DFT results

As measured, PbTe (Fm-3m) at ambient pressure has a volume of 33.61 Å³/atom (298 K, diffraction). LDA predicts that PbTe (space group Fm-3m) (at 4 GPa) has a volume of 30.1 Å^3/atom.

In the lab, Li3Sb (Fm-3m) shows a volume of 17.64 Å³/atom (diffraction). r2SCAN predicts that cubic Li3Sb has a volume of 17.7 Å^3/atom.

r2SCAN predicts that TaNbMo2P4 (space group Amm2) has a volume of 15.1 Å^3/atom.

PBEsol predicts that Co2GeSi (space group P21, monoclinic) (under biaxial strain of -0.5% in the (001) plane) has a volume of 11.2 Å^3/atom.

PET-MAD-S 1.6 (machine-learned potential) predicts that NbMoN2 (space group P3m1, trigonal) (pressure: 8 GPa) has a volume of 12.1 Å^3/atom.

PBEsol gives PbMgSe2 (space group R-3m, rhombohedral) (pressure: 1 GPa) a volume of 23.9 Å^3/atom.

SevenNet-0 (machine-learned potential) predicts that Ga3AlAs2Bi2 (space group Cm, monoclinic) has a volume of 28.2 Å^3/atom.

SevenNet-l3i5 (machine-learned potential) gives Ca2ZrTiO6 (space group I4/m, tetragonal) a volume of 12.5 Å^3/atom.

PBEsol predicts that Ba2FeTaO6 (space group P4/mmm, tetragonal) has a volume of 13.1 Å^3/atom.

PBE predicts that Ta3TiC4 (space group Pmmm, orthorhombic) (-1.5% [010] uniaxial strain) has a volume of 10.9 Å^3/atom.

PET-OMAD-S (machine-learned potential) gives Sr4As2O (space group I4/mmm) a volume of 26.7 Å^3/atom.

PET-MAD-S 1.6 (machine-learned potential) predicts that WSiC2 (space group P3m1, trigonal) (under biaxial strain of +1.2% in the (10-10) plane) has a volume of 11.6 Å^3/atom.

In experiments on V2O3 (R-3c), the volume is 9.86 Å³/atom (diffraction). CHGNet 0.3.0 (machine-learned potential) gives corundum V2O3 (space group R-3c) (remark: doubtful: it relaxed to a cell whose proportions differ from the given one's by over 8%) a volume of 10.8 Å^3/atom.

PET-OMat-S (machine-learned potential) gives PtPd5Ge2Si (space group Pm, monoclinic) (+1% [100] uniaxial strain) a volume of 15.2 Å^3/atom.

PBE gives Ta3NbC4 (space group C2/c, monoclinic) a volume of 11.2 Å^3/atom.

PBEsol predicts that TiRuNi2Si8 (space group Cmmm, orthorhombic) (pressure: 12 GPa) has a volume of 13.2 Å^3/atom.

PBE+D3(BJ) predicts that K5AgSe3 (space group P-62m) has a volume of 35.0 Å^3/atom.

r2SCAN predicts that Sc2TaVO8 (space group I-4) (+3% biaxial strain in the (001) plane) has a volume of 11.1 Å^3/atom.

In the lab, Y (P63/mmc) shows a volume of 33.18 Å³/atom (diffraction). r2SCAN predicts that fcc Y has a volume of 33.2 Å^3/atom.

GFN1-xTB (tight binding) gives GeC3Si6 (space group Cm, monoclinic) (under biaxial strain of +1% in the (001) plane) a volume of 15.6 Å^3/atom.

rigid-ion Morse (force field) gives BaCaZr2O6 (space group P4/mmm) a volume of 14.4 Å^3/atom.

PBEsol gives Zr2NiZnGe2 (space group Immm, orthorhombic) (under biaxial strain of -1.6% in the (010) plane) a volume of 15.7 Å^3/atom.

r2SCAN gives AlIn (space group R-3m, rhombohedral) a volume of 21.3 Å^3/atom.

PBEsol predicts that HfTiMo2Si8 (space group Pm, monoclinic) has a volume of 14.5 Å^3/atom.